{"formula": "SnGeSiN4", "sg": "Pm", "xc": "PBE0@PBE", "calculated direct band gap [eV]": 3.570}
{"formula": "monoclinic InBAlN3", "sg": "P2_1, no. 4", "xc": "HSE06", "calculated direct band gap [eV]": 3.794}
{"formula": "hexagonal Ba2H3NO6", "sg": "P-62m, no. 189", "case": "same cell size and shape as Sr2H3NO6", "xc": "LDA", "calculated direct band gap [eV]": 1.913}
{"formula": "tetragonal Sr2ZrSnO6", "sg": "P4/m, no. 83", "xc": "PBE", "calculated direct band gap [eV]": 3.835}
{"formula": "BiSbSTe2", "case": "sheet, +4.5% biaxial strain in its plane", "xc": "PBE", "calculated direct band gap [eV]": 0.944}
{"formula": "orthorhombic Li3PS2Se2", "sg": "Fmm2, no. 42", "case": "-4.5% [001] uniaxial strain", "xc": "rSCAN", "calculated direct band gap [eV]": 1.927}
{"formula": "rhombohedral PbIn2ZrO6", "sg": "R32, no. 155", "xc": "HSE06@PBE", "calculated direct band gap [eV]": 3.510}
{"formula": "rock-salt BaTe", "sg": "Fm-3m", "case": "+2.4% uniaxial strain along [001], other dimensions held", "xc": "r²SCAN", "calculated direct band gap [eV]": 2.347}
{"formula": "rhombohedral KLiTaNbSe6", "sg": "R3, no. 146", "xc": "PBE0@PBE", "calculated direct band gap [eV]": 1.810}
{"formula": "orthorhombic Ba2SrTi3O9", "sg": "Amm2, no. 38", "case": "-1.5% [100] uniaxial strain", "xc": "r²SCAN", "calculated direct band gap [eV]": 2.928}
{"formula": "Y3TaO7", "sg": "Cmcm", "xc": "PBEsol", "calculated direct band gap [eV]": 3.513}
{"formula": "trigonal SiSSe", "sg": "P3m1, no. 156", "case": "same cell size and shape as GeSSe", "xc": "PBE0", "calculated direct band gap [eV]": 2.951}
{"formula": "monoclinic CdHgIn2Al2O8", "sg": "Pm, no. 6", "case": "(001)-plane biaxial strain: -2.4%", "xc": "HSE06@PBE", "calculated direct band gap [eV]": 1.811}
{"formula": "PbSe", "sg": "Cmcm", "case": "on the lattice of PbS", "xc": "LDA", "remark": "doubtful", "calculated direct band gap [eV]": 0.619, "experiment": "unstrained PbSe (rocksalt, Fm-3m): smallest direct gap = 0.29 eV (300 K, direct)"}
{"formula": "ScGaO3", "sg": "R32", "case": "on the lattice of InGaO3", "xc": "LDA", "calculated direct band gap [eV]": 3.450}
{"formula": "tetragonal CdInGaSe4", "sg": "I-4, no. 82", "case": "ε_biax = -4.5% in the (110) plane, all other strains zero", "xc": "HSE06@PBE", "calculated direct band gap [eV]": 1.845}
{"formula": "K5NaSe3", "sg": "P-62m", "xc": "HSE03", "calculated direct band gap [eV]": 1.778}
{"formula": "hexagonal CaHCl", "sg": "P6_3/mmc, no. 194", "xc": "HSE03", "calculated direct band gap [eV]": 4.596}
{"formula": "cubic perovskite AlBiO3", "sg": "Pm-3m", "xc": "HSE06", "calculated direct band gap [eV]": 2.994}
{"formula": "trigonal Mo2SeTe3", "sg": "P3m1, no. 156", "case": "(0001)-plane biaxial strain: -2.25%", "xc": "HSE06@PBE", "calculated direct band gap [eV]": 1.389}
{"formula": "benitoite-type BaTiSi3O9", "xc": "HSEsol", "calculated direct band gap [eV]": 4.789}
{"formula": "NaH", "sg": "Fm-3m", "xc": "LDA (VWN)", "calculated direct band gap [eV]": 4.380}
{"formula": "tetragonal perovskite BaTiO3", "case": "-0.8% [001] uniaxial strain", "xc": "GW (G0W0@PBE)", "calculated direct band gap [eV]": 3.849, "experiment": "unstrained BaTiO3 (tetragonal, P4mm): smallest direct gap = 3.13 eV (single crystal, 298 K, from k^2 extrapolation, optical absorption edge)"}
{"formula": "Ga3AlN4", "sg": "P3m1", "xc": "HSE06@PBE", "calculated direct band gap [eV]": 3.662, "experiment": "Ga3AlN4 (alloy, P63mc): band gap = 3.95 eV (film, 106 nm, 300 K, spectroscopic ellipsometry)"}